Computed values

When AgP₃Se₆ in C2, no. 5 is calculated with r2SCAN+D4, the volume is 24.1 A^3/atom.

We ran HSE06 on 3R beta-CuSCN in R3m and found that its calculated band-gap energy is 3.40 eV. Experiment gives it a band gap of 3.6 eV (beta, hexagonal (rhombohedral), powder, UV-visible absorption).

When a (103)-oriented HfTi₂N₂ surface in Immm, no. 71 is calculated with r2SCAN, the workfunction is 3.23 eV.

When Bi3InO6 in P-1 (no spin) is calculated with r2SCANh, the calculated smallest direct band-gap energy E_g,dir is 3.30 eV and the calculated density is 8.36 g/cm3.

When MnVO₄ in Imma, no. 74 (start: r²SCAN) is calculated with spin-polarised G0W0@r2SCAN (with PBEsol+U's spin-orbit coupling added), the r2SCAN+G0W0 band gap with SOC is 2.04 eV, the conduction band edge spin splitting (r2SCAN+G0W0 with SOC) is 0.00 eV and the position of the lowest empty d state relative to the CBM from r²SCAN-based G₀W₀ with spin-orbit coupling is 0.00 eV.

When a (118)-oriented Ti₅Al₁₁ surface in I4̄m2, no. 119 is calculated with r2SCAN (remark: on (118), with the saddle 0.84 eV below the gas), the dissociative adsorption barrier of gas-phase N₂ (r2SCAN) is 0.00 eV.

We ran r2SCAN on layered perovskite Ca₃Ti₂O₇ and found that its r2SCAN electronic dielectric constant is 4.88.

When ScHf2N3 in P63mc is calculated with r2SCAN, the volume is 11.5 A^3/atom.

When Li₃Ga₁₄ in R3m, no. 160 is calculated with r2SCAN+rVV10, the bulk elastic modulus is 55 GPa.

We ran r2SCAN on a (101̄)-oriented Zr₂AlGe surface in P2₁/m, no. 11 and found that its ΔE_ads of undissociated H₂ at the r²SCAN level is -0.34 eV.

We ran PBEsol on V₂AlC MAX phase and found that its net magnetization is 0.00 μ_B/atom.

When MgNi₄O₈ in R3̄m, no. 166 is calculated with r2SCAN, the enthalpy of formation is -1.31 eV/atom.

We ran r2SCAN on gamma-Ba₄Ta₂O₉ in P6₃/m, no. 176 and found that its bulk elastic modulus is 83 GPa.

When NbMnP in Pnma, no. 62 is calculated with r2SCAN, the net magnetization is 0.00 μ_B/atom.

When Mn₃Cu₃Ga₂ in R3m, no. 160 is calculated with r2SCAN, the volume is 13.2 A^3/atom.

We ran r2SCAN+rVV10 on Ca₂Sn₂O₅Cl₂ in I4/mmm, no. 139 and found that its enthalpy of formation is -2.39 eV/atom.